First-principles data

* LaCu$_2$Ga$_3$ (P6/mmm): MACE-MPA-0 (machine-learned potential) (remark: without LO-TO splitting) highest phonon wavenumber at q = 0 (without LO–TO splitting) 213 cm⁻¹
* CaGe3S4 (Pm), +1.2% biaxial strain in the (010) plane: r2SCAN+rVV10 (remark: doubtful: this method may have relaxed the cell to another structure than the given one) mean atomic volume 21 Å³ per atom
* TiNiCuAl (P$\bar{6}$m2): SevenNet-l3i5 (machine-learned potential) mean atomic volume 14 Å³ per atom
* Ti$_4$AuCu (P4/mmm): PBEsol in-plane ρ$_0$ × λ (⊥ c) 15.50 10⁻¹⁶ Ω m², bulk resistivity × MFP, c direction 20.76 10⁻¹⁶ Ω m², polycrystalline Poisson's ratio ν (Hill average) 0.332, longitudinal sound velocity v$_l$ (polycrystalline) 5.185 km s⁻¹, transverse acoustic velocity v$_T$ in polycrystalline form 2.599 km s⁻¹, Debye temperature derived from elastic moduli 346.7 K
* ferroelectric lithium niobate, sheared by +1.2% between the [0001] and [1$\bar{1}$00] axes: HSE06 calculated min. direct gap 5.050 eV; vs measured: unstrained LiNbO3 (R3c): smallest direct gap = 3.9 eV (single crystal, 298 K, direct transition)
* ordered Mg$_{0.25}$Cd$_{0.5}$Zn$_{0.25}$Te (R3m): WC calculated min. direct gap 0.909 eV
* BaHf$_2$As$_2$ (I4/mmm): HSE06 lowest optical phonon frequency at Γ (imaginary shown as negative) 63.90 cm⁻¹
* CaCdMgSi$_2$ (I$\bar{4}$m2): MS-PBEl formation energy -0.2 eV/atom
* ordered Ba$_{0.5}$Ca$_{0.5}$WO$_4$ (I$\bar{4}$): r2SCAN mean electronic dielectric constant ε$_∞$ 3.417, n$_{avg}$ (long-wavelength limit, mean over directions) 1.848, optical birefringence (extraordinary minus ordinary) 0.002
* NbMoS$_3$Se (P3m1), uniaxially strained by +0.75% along [11$\bar{2}$0]: HSE06+D3(BJ) calculated bandgap 0.0 eV
* BaAs$_2$ (P2$_1$/m): r2SCAN average distance from the Ba site to its 10 nearest neighbors 3.463 Å
* HfZrMoNi (P4mm): PBEsol density of states within about 0.2 eV of the Fermi energy 0.870 states/eV per atom, average v$_F$ 3.381 10⁵ m/s, Voigt–Reuss–Hill shear modulus 54.25 GPa, modulus of elasticity (Hill average) 146.1 GPa, elastic constant C$_{11}$ 248.2 GPa, elastic constant C$_{12}$ 136.3 GPa
* rocksalt indium nitride (Fm$\bar{3}$m), uniaxially strained by +0.5% along [111]: PBEsol (remark: without LO-TO splitting) highest phonon wavenumber at q = 0 (without LO–TO splitting) 270 cm⁻¹; vs measured: InN (F-43m): highest zone-centre phonon = 457 cm⁻¹ (film, Raman scattering)
* Pb$_3$SeO$_4$I$_2$ (Amm2): PBEsol B$_0$ 46 GPa
* CaBeF$_4$ (calcium fluoroberyllate) (I4$_1$/a), sheared by +1.8% between the [110] and [001] axes: PBEsol E(ε) − E(0) 0.477 meV/atom, tangential stress 0.788 GPa
* scheelite-type barium molybdate, uniaxially strained by +0.8% along [100]: PBEsol E(ε) − E(0) 0.165 meV/atom, uniaxial normal stress (compression negative) 0.408 GPa